r²SCAN+U ΔSCF, scaled to measurement gives Al₂CaO₄ (P2₁/m, No. 11) an energy of Ce³⁺'s lowest 4f-5d absorption of 3.41 eV and an energy of Ce³⁺'s 5d-4f emission of 3.06 eV.

PBEsol ΔSCF, scaled to measurement gives YLaB₂O₆ (P-1, No. 2) (site: La1) an energy of Ce³⁺'s lowest 4f-5d absorption of 3.41 eV and an energy of Ce³⁺'s 5d-4f emission of 3.26 eV.